First-principles data

r²SCAN run on Al₄O₁₀TiZr (space group Amm2, orthorhombic) finished: conduction-band effective mass = 3.89 m_e
BLYP+D3 run on Mg₃O₂S₂Zn (space group Cmmm, orthorhombic) (remark: doubtful: the cell and its end members may not have kept one structure) finished: E_mix (ref. Mg₃ZnO₄ and Mg₃ZnS₄, both Cmmm) = 329.0 meV/atom
PBE run on Ge₁₁Si (space group P1, triclinic), neutral germanium vacancy (VGe) (site 11 of 11), 24-atom host supercell finished: mean outward displacement of first-shell atoms from the defect site = -0.160 Å, max. displacement of host atoms = 0.237 Å
r²SCAN run on PbSe₂Sn (space group P4/mmm, tetragonal) (remark: doubtful: it includes the strain energy of another functional's geometry) finished: E_mix (ref. PbSe and SnSe, both Fm-3m) = 8.694 meV/atom
PBE+D3 run on β-trisilicon tetranitride, (0001) face, d_slab = 7.3 Å finished: E_vac − E_CBM = 3.90 eV; vs experiment: Si3N4 (amorphous): electron affinity 2.1 eV
PBEsol run on cesium dichloroiodate (CsICl₂) (space group R-3m, rhombohedral), (11-20) face, d_slab = 12.0 Å finished: calculated bandgap = 2.14 eV
PBEsol run on AuGeLa (space group P6₃mc, hexagonal), (11-20) face, d_slab = 9.0 Å finished: average nearest-neighbor distance = 2.718 Å, slab thickness between the outermost nuclei = 7.031 Å, smallest interatomic separation = 2.585 Å
WC run on rutile-type chromium(IV) oxide, (0 0 1) face, d_slab = 5.8 Å finished: ionization energy = 6.30 eV
PBE+D3(BJ) run on CGeSi₂ (space group P6₃mc, hexagonal) finished: average DOS within approximately ±0.2 eV of the Fermi level = 0.230 states/eV per atom
PBE run on B-diniobium pentoxide (space group C2/c, monoclinic), nitrogen atom occupying an oxygen lattice site (NO) (next to 1 Nb), 1 out of 20 finished: unit-cell parameter a = 12.88 Å, b = 4.963 Å, cell parameter along the c axis = 5.672 Å, mean shortest interatomic distance from the doping site = 1.909 Å, change in average atomic volume = 0.938 %
PBE+D3 run on GeN₈Si₄Sn (space group Pm, monoclinic), neutral nitrogen vacancy (VN) (site 3 of 8), 28-atom host supercell (remark: doubtful) finished: net spin magnetisation per cell = 0.494 μB, largest atomic spin magnetic moment = 0.063 μB
HSE06@PBE run on wurtzite zinc telluride, (11-20) face, d_slab = 6.4 Å finished: E_vac − E_CBM = 3.25 eV; vs experiment: ZnTe (F-43m): electron affinity 3.5 eV (300 K)
Stillinger-Weber (force field) run on HgTe₃Zn₂ (space group P3m1, trigonal) finished: Hill-averaged shear modulus GH = 18.12 GPa, aggregate Young's modulus Y (VRH) = 48.42 GPa, elastic stiffness constant C11 = 79.50 GPa, elastic stiffness constant C12 = 38.39 GPa, elastic stiffness constant C13 = 33.68 GPa, elastic stiffness constant C33 = 72.94 GPa
PBEsol run on Ga2AlP2Sb (space group P3m1) finished: unit-cell parameter a = 4.011 Å, cell parameter along the c axis = 9.841 Å, mass per unit volume = 4.241 g/cm^3, average nearest-neighbor distance = 2.403 Å, smallest interatomic separation = 2.352 Å
LDA run on hexagonal trisodium bismuthide (space group P6₃/mmc, hexagonal), (0001) face, d_slab = 19.2 Å (remark: doubtful: the gap is so narrow that the bands may be crossed or inverted) finished: calculated lowest direct band-gap energy E_dir = 0.064 eV; vs experiment: Na3Bi (6-layer polytype, P63/mmc): band gap 0.07 eV (film, 3 layers, 4.5 K, scanning tunnelling spectroscopy)
r²SCAN+rVV10 run on Al₂C₂Ti₃V (space group P3m1, trigonal), hafnium atom occupying a titanium lattice site (Hf_Ti) (site 3 of 3), 1 out of 12 finished: average DOS within approximately ±0.4 eV of the Fermi level = 0.411 states/eV per atom